First-principles data

Calculations on aluminum scandium tantalum oxide (AlScTa2O8) (space group P2) (at 8 GPa) with DFT-LDA yield a mean atomic volume of 10.1 Å³/atom.
Calculations on intermetallic CoPdNi (space group P3m1) (-1% biaxial strain in the (11-20) plane) with GGA-PBE yield a magnetization M of 0.93 μB/atom.
With vdW-DF-cx, we obtain for titanium chromium nitride (Ti2CrN3) (space group C2/m) a magnetization M of 0.21 μB/atom.
With DFT-LDA, we obtain for cubic perovskite rubidium magnesium fluoride (remark: without LO-TO splitting) an ω_max(Γ) of 454 cm-1.
Calculations on barium hafnium titanium oxide (Ba3HfTi2O9) (space group Pmm2) with LAK yield an electron effective mass m* of 0.96 m_0.
With GW (G0W0@PBE), we obtain for ScInAl2N4 (space group Pm) (+1.5% biaxial strain in the (100) plane) a calculated bandgap energy of 3.03 eV.
With SevenNet-l3i5 (machine-learned potential), we obtain for Zn2HfGeO6 (space group R3) an isotropic shear modulus μ (Hill approximation) of 82.34 GPa, an aggregate Young's modulus Y (VRH) of 215.8 GPa, a stiffness matrix element C11 of 330.9 GPa, a stiffness matrix element C12 of 154.6 GPa, a stiffness matrix element C13 of 125.2 GPa and a stiffness matrix element C33 of 258.1 GPa.
Calculations on intermetallic Fe3Co (space group R-3m) with DFT-LDA yield an average Fermi velocity of 3.236 10⁵ m/s, an electron spin polarization in an energy window around EF of -0.86 % and a maximum local spin moment of 2.174 μ_B.
When Ge2N2O (Cmc21) is measured, a = 9.312, b = 5.755, c = 5.105 Å (time-of-flight neutron diffraction, on the paper's own axes). With GGA-PBEsol, we obtain for Ge2N2O (space group Cmc21) an a-axis lattice constant of 9.375 Å, a b-axis lattice constant of 5.795 Å, a c lattice constant of 5.143 Å, a density of 4.500 g/cm^3, an average distance from each atom to its closest neighbor of 1.804 Å and a d_min(O–first shell) of 1.782 Å.
With GGA-PBE, we obtain for ordered Mo0.5W0.5N (space group P-6m2) (+2.4% biaxial strain in the (10-10) plane) a calculated bandgap energy of 0.00 eV.
Calculations on TiSiC2 (space group P3m1) with GGA-PBEsol (remark: doubtful) yield a ⟨ε∞⟩ of 14.01.
Calculations on AgCuAl6 (space group P4/mmm) (+1.6% biaxial strain in the (001) plane) with GGA-PBE yield a DOS within ~0.2 eV of EF of 0.367 states/eV per atom.
With GGA-PBE, we obtain for B2 SrCd a DOS within ~0.2 eV of EF of 0.720 states/eV per atom and an average Fermi velocity of 5.732 10⁵ m/s.
Calculations on RbKSn2O3 (space group R-3m) with GGA-PBEsol yield a calculated bandgap energy of 0.91 eV.
With GGA-PBEsol, we obtain for HgZn2SeTe2 (space group Imm2) a formation energy of -0.35 eV/atom.
Calculations on tantalum niobium molybdenum phosphide (TaNbMo2P4) (space group Amm2) with GGA-PBE yield a formation energy of -0.82 eV/atom.
Calculations on NbSi4C3Ge2 (space group P3m1) (at 3 GPa) with GFN1-xTB (tight binding) yield a mean atomic volume of 13.7 Å³/atom.
With GGA-PBE, we obtain for RuFeTe2Se2 (space group P2/m) (+1% biaxial strain in the (100) plane) (remark: doubtful) an a-axis lattice constant of 5.097 Å, a b-axis lattice constant of 3.884 Å, a c lattice constant of 6.202 Å, a density of 7.721 g/cm^3, an average distance from each atom to its closest neighbor of 2.489 Å and a d_min(Fe–first shell) of 2.442 Å.
Calculations on WSi2 (space group Immm) (on the lattice of TiSi2) with GGA-PBE yield a lowest zone-center optical phonon frequency (negative if imaginary) of 216.8 cm-1.
With GGA-PBE, we obtain for MgCdSTe (space group R3m) (+0.5% biaxial strain in the (11-20) plane) a lowest zone-center optical phonon frequency (negative if imaginary) of 53.31 cm-1.
Calculations on Al3B5N8 (space group Imm2) with DFT-LDA yield a formation energy of -1.24 eV/atom.
Calculations on zirconium tantalum silicide (ZrTaSi) (space group Ima2) with r²SCAN yield a calculated bandgap energy of 0.00 eV.
With PBE+U, we obtain for Cd2SbVO6 (space group Cmc21) an a-axis lattice constant of 8.968 Å, a b-axis lattice constant of 11.76 Å and a c lattice constant of 5.314 Å.
With MACE-MPA-0+D3(BJ) (machine-learned potential), we obtain for K4PtNiH4 (space group P4/mmm) (-3% uniaxial strain along [110], other dimensions held) a lowest zone-center optical phonon frequency (negative if imaginary) of 30.97 cm-1.